Simulation summary

[HSE06] Mg3Y2Lu2Co2 (P2/m): DOS near EF (about ±0.4 eV) = 0.568 states/eV per atom
[AM05] Ta7Pt6 (R-3m): volume = 16 Å³ per atom
[GLLB-SC] AgNCO (Cmcm), at 8 GPa: CBM effective mass = 0.58 m0
[PBEsol] V3Mn2ReCo3Pt3 (P-1), -1.5% biaxial strain in the (100) plane (remark: doubtful): magnetic moment per atom = 0.3 Bohr magnetons per atom
[HSE06] Sr3NiO4 (Pm-3m), on the lattice of Sr3PbO4: CBM effective mass = 0.26 m0
[vdW-DF2] C₁₆H₄Br₄N₄ (P1̄), +3.6% biaxial strain in the (100) plane: directionally averaged hole effective mass (harmonic mean) = 2.381 m0
[r²SCAN+D3(BJ)] Li₂RbCsBr₄ (Imm2) (remark: doubtful): directionally averaged hole effective mass (harmonic mean) = 1.321 m0
[r2SCAN] Co₂MoCrTi₄ (P4/mmm): lattice constant a = 4.318 Å, c-axis lattice parameter = 6.149 Å, theoretical density = 6.622 g/cm^3, average nearest-neighbor distance ⟨dNN⟩ = 2.636 Å
[r2SCAN] Al₃Ni₂Ru (P3̄m1), +0.75% biaxial strain in the (11-20) plane: lattice constant a = 4.123 Å, c-axis lattice parameter = 5.089 Å, theoretical density = 6.678 g/cm^3, average nearest-neighbor distance ⟨dNN⟩ = 2.500 Å, smallest first-neighbour distance of nickel = 2.486 Å, maximum first-shell bond length around nickel = 2.555 Å
[HSE06] MgZnGa2Al2O8 (Imm2), -1.5% biaxial strain in the (001) plane, other dimensions held: optical absorption threshold at 10 per micron = 6.573 eV, 589 nm reflectivity = 7.088 %, real refractive index (589 nm) = 1.726, 589 nm extinction coefficient = 0.000, real refractive index (193 nm) = 1.953, 193 nm extinction coefficient = 0.132
[rMS-RPBEl] ReNiSn (P-43m) (remark: doubtful: it includes the strain energy of another functional's geometry): ΔHf = 0.5 eV per atom
[PBEsol] Rh5Al3 (Cmmm): ΔHf = -0.7 eV per atom
[HSE06+D3(BJ)] C4Br6 (C2/m) (remark: without LO-TO splitting): ω_max(Γ) = 2327 cm^-1
[PBEsol] MgGeTeO₆ (P312), on the lattice of CdGeTeO6: elastic stiffness c33 = 96.84 GPa, elastic stiffness c44 = 23.37 GPa, Poisson's ratio (Hill) = 0.258, longitudinal acoustic velocity (polycrystalline average) = 5.297 km s⁻¹, polycrystalline transverse sound velocity = 3.026 km s⁻¹, ΘD (elastic) = 436.9 K
[PBEsol] CsAl5S8 (C2/m): ΔHf = -1.2 eV per atom
[PET-OMat-S (machine-learned potential)] AgCu₂La₈ (C2/m), -2.4% biaxial strain in the (010) plane: strain energy Es = 6.005 meV/atom, average in-plane stress (tensile positive) = -1.315 GPa
[MS2] Ge2SSe (Pmn21), +1.6% biaxial strain in the (010) plane: CBM effective mass = 0.33 m0
[PBEsol] ZrHf₃P₄O₂ (Amm2): ΔHf = -1.5 eV per atom
[r²SCAN+rVV10] SnO (Pca2₁): shear modulus (VRH average) = 17.23 GPa, Hill-averaged Young's modulus = 40.53 GPa, Poisson's ratio (Hill) = 0.176
[PBEsol] Sn₃SeTe₂ (P3̄m1), -1% uniaxial strain along [0001]: min. optical phonon freq. at Γ (imag. as negative) = 26.39 cm^-1
[HSE06] CdCrO₆I (P3̄1c), spins alternating (0001) planes: magnetic moment per atom = 0.0 Bohr magnetons per atom
[MACE-MPA-0 (machine-learned potential)] Al₃Ag₃Ti₂ (Pmmm): B0 = 105 GPa
[N12-SX] GaAlPSb (Pmc21): computed direct band gap = 0.998 eV
[r²SCAN+D4] C₂H₆Zn (P2₁/c), at 2 GPa: CBM effective mass = 0.93 m0
[PET-OMat-S (machine-learned potential)] AuPd₅ (P4/mmm): min. optical phonon freq. at Γ (imag. as negative) = 55.73 cm^-1
[HSE06] InScY₂N₄ (Cmmm): volume = 13 Å³ per atom
[MACE-MPA-0 (machine-learned potential)] RhTa₅ (C2/m): shear modulus (VRH average) = 64.18 GPa, Hill-averaged Young's modulus = 176.8 GPa, Poisson's ratio (Hill) = 0.378, longitudinal acoustic velocity (polycrystalline average) = 4.522 km s⁻¹, polycrystalline transverse sound velocity = 2.005 km s⁻¹, ΘD (elastic) = 259.6 K
[LDA] CuSiO₃ (Pmma), -1.6% biaxial strain in the (001) plane (remark: not the ground state): computed energy band gap = 0.0 eV; vs experimental value: unstrained CuSiO3 (dehydrated dioptase, R-3): band gap 3.52 eV (powder, 300 K, UV-VIS reflectance)
[SCAN] CaAgAs (P-6m2): DOS near EF (about ±0.2 eV) = 0.111 states/eV per atom
[PBEsol] NbIrSi (Imma): DOS near EF (about ±0.2 eV) = 0.515 states/eV per atom
[GLLB-SC] Al₅GaAs₆ (Pmm2), at 2 GPa: computed energy band gap = 2.4 eV
[MACE-MPA-0 (machine-learned potential)] ZnSrSi (P6̄m2), on the lattice of LaZnSi: shear modulus (VRH average) = 37.39 GPa, Hill-averaged Young's modulus = 93.31 GPa, elastic stiffness c11 = 131.4 GPa, elastic stiffness c12 = 33.63 GPa, elastic stiffness c13 = 39.00 GPa, elastic stiffness c33 = 80.86 GPa